DFT results

1. S3SeZn4 in Pm, -0.75% uniaxial deformation along [001]: PET-OMat-S (machine-learned potential) V/N 21.0 Å3/atom
2. Ru5Ni in P-6m2: MACE-MPA-0 (machine-learned potential) softest optical mode frequency at q = 0 (negative if unstable) 81.61 cm⁻¹
3. Cs2LiGaCl6 in P4/mmm: PBE direction-averaged hole mass mh (harmonic mean) 1.659 m0
4. Al2CuO4Tl in P-6m2: HSE06+D3(BJ)-ATM theoretical band gap 0.00 eV
5. MoN2Nb in P-3m1, -2% uniaxial deformation along [0001]: revTPSS electronic density of states near the Fermi level (within about 0.2 eV) 0.398 states/eV per atom
6. L10 CoPt: r2SCAN+rVV10 net magnetic moment μ 1.21 μ_B/atom [expt.: net moment = 1.2 μB/atom]
7. hafnium germanate (HfGeO4) in P4/mmm: MACE-MPA-0 (machine-learned potential) heat of formation -2.37 eV per atom
8. Co7Cu in P4/mmm, (001) in-plane biaxial strain of -1%: PBEsol electronic density of states near the Fermi level (within about 0.2 eV) 1.131 states/eV per atom, DOS spin polarization near EF -72.23 %, highest spin magnetic moment among all atomic sites 1.640 μB